Calculated properties

Calculations on YGaBr6 [#225] with SevenNet-l3i5 (machine-learned potential) yield an average volume per atom of 41 A^3/atom. Calculations on InAlCl6 [C2] (+1.5% uniaxial strain along [100]) with PBEsol+D3(BJ) yield an absorption edge at α = 10 μm⁻¹ of 4.150 eV, a R(589 nm) of 11.64 %, a n at 589 nm of 2.036, an extinction coefficient κ (λ = 589 nm) of 0.000, a n at 193 nm of 2.408 and an extinction coefficient κ (λ = 193 nm) of 0.439. Calculations on θ-Al2Cu [#140] (under uniaxial strain of -1.5% in the [100] direction) with PET-OMAD-S (machine-learned potential) yield an average volume per atom of 14 A^3/atom. Experimentally, unstrained Al2Cu (I4/mcm) has a volume of 14.96 Å³/atom (diffraction). Calculations on W3As4 [#139] with r2SCAN+SOC yield an enthalpy of formation of 0.2 eV/atom.